Computed values

trigonal MgZn5S3Se3 (P3m1) was studied in PET-MAD-S 1.6 (machine-learned potential) (remark: without LO-TO splitting), where its highest optical phonon frequency at Γ equals 369 cm^-1.

monoclinic RuFeTe2Se2 (P2/m) (biaxially strained by +1% in the (100) plane) was studied in r2SCAN (remark: doubtful; without LO-TO splitting), where its highest optical phonon frequency at Γ equals 289 cm^-1.

Within PBE+D3(BJ), trigonal Li3LaBi2 intermetallic (P-3m1) (remark: without LO-TO splitting) is found to have a highest optical phonon frequency at Γ of 396 cm^-1.

orthorhombic Mg10ZnAs (magnesium zinc arsenide) (Amm2) was studied in SevenNet-l3i5 (machine-learned potential) (remark: doubtful: it relaxed to a cell whose proportions differ from the given one's by over 8%; without LO-TO splitting), where its highest optical phonon frequency at Γ equals 240 cm^-1.

When unstrained SnO2 (rutile, P42/mnm) is measured, the highest zone-centre phonon is 779.2 cm⁻¹ (powder, Raman). rutile SnO2 (P42/mnm) (+2% biaxial strain in the (110) plane, other dimensions held) was studied in PBEsol (remark: without LO-TO splitting), where its highest optical phonon frequency at Γ equals 696 cm^-1.

Within PBEsol, fluorite-type CoSi2 (Fm-3m) (+1.2% uniaxial strain along [111]) (remark: without LO-TO splitting) is found to have a highest optical phonon frequency at Γ of 344 cm^-1.

Within PBEsol, rhombohedral Al2NP (R3m) (-1% strain applied along the [1-100] axis) (remark: without LO-TO splitting) is found to have a highest optical phonon frequency at Γ of 640 cm^-1.

Within SevenNet-l3i5 (machine-learned potential), tetragonal Cu2NI (P-4m2) (remark: doubtful: it relaxed to a cell whose proportions differ from the given one's by over 8%; without LO-TO splitting) is found to have a highest optical phonon frequency at Γ of 642 cm^-1.

Experiment gives WSSe (Janus 2H-type monolayer, P3m1) a highest zone-centre phonon of 423 cm⁻¹ (monolayer, 10 K, Raman). trigonal WSSe (P-3m1) (-2.4% strain applied along the [1-100] axis) was studied in PBE+D3(BJ) (remark: without LO-TO splitting), where its highest optical phonon frequency at Γ equals 426 cm^-1.

Within MACE-MPA-0+D3(BJ) (machine-learned potential), rhombohedral ZnScAlO4 (zinc scandium aluminum oxide) (R3m) (remark: without LO-TO splitting) is found to have a highest optical phonon frequency at Γ of 751 cm^-1.

Experiment gives unstrained InGaP2 (alloy, F-43m) a highest zone-centre phonon of 372 cm⁻¹ (infrared transmission). Within PET-OMat-S (machine-learned potential), trigonal InGaP2 (indium gallium phosphide) (P3m1) ([1-100]–[11-20] shear strain: +1.8%) (remark: without LO-TO splitting) is found to have a highest optical phonon frequency at Γ of 340 cm^-1.

Sn3Ge3Si4 (Imm2) was studied in SevenNet-0 (machine-learned potential) (remark: without LO-TO splitting), where its highest optical phonon frequency at Γ equals 390 cm^-1.

cubic lanthanum aluminate (ε_biax = +2% in the (111) plane, all other strains zero) was studied in PBEsol (remark: without LO-TO splitting), where its highest optical phonon frequency at Γ equals 626 cm^-1.

trigonal lanthanum lutetium oxide (P3m1) was studied in PBEsol (remark: without LO-TO splitting), where its highest optical phonon frequency at Γ equals 517 cm^-1.

Within Stillinger-Weber (force field), CdHgZnTe3 (Imm2) (remark: without LO-TO splitting) is found to have a highest optical phonon frequency at Γ of 258 cm^-1.

Within PBEsol, tetragonal calcium peroxide (I4/mmm) (remark: without LO-TO splitting) is found to have a highest optical phonon frequency at Γ of 921 cm^-1.